Simulation summary

PET-OMAD-S (machine-learned potential) gives ZrP (Fm-3m) a volume of 18 Å³/atom. As measured, ZrP (Fm-3m) has a volume of 18.30 Å³/atom (diffraction).
PBEsol gives tetragonal BaMgSe4Sn (P4/nbm) a volume of 30 Å³/atom.
r2SCAN+rVV10 predicts that tetragonal Al5CoLa (P4/mmm) (at 3 GPa) has a volume of 18 Å³/atom.
rSCAN predicts that AlSiP (P3m1) (-4.5% biaxial strain in the (0001) plane, other dimensions held) has an energy relative to the unstrained cell of 65.61 meV/atom and a mean in-plane stress, positive in tension of -12.39 GPa.
LDA gives Fe2Co3Ge (P-3m1) (-2% uniaxial strain along [0001]) a density of states within about 0.2 eV of the Fermi level of 0.776 states/eV per atom, a spin polarisation near the Fermi level of -55.32 % and a largest spin moment on one atom of 2.935 μB.
HSE06 gives NaBaSF (P4/nmm) (+3.6% uniaxial strain along [001], other dimensions held) a calculated band gap of 4.1 eV.
r2SCAN predicts that orthorhombic AsIn3P2 (C222) has a hole mass (harmonic mean over directions) of 0.121 m_e.
r2SCAN predicts that tetragonal O4PtSn (I41md) has a mean distance to the nearest neighbour of 2.009 Å, a lattice constant a of 6.564 Å, a lattice constant c of 6.400 Å and a mean distance from the Sn site to its 6 nearest neighbours of 2.046 Å.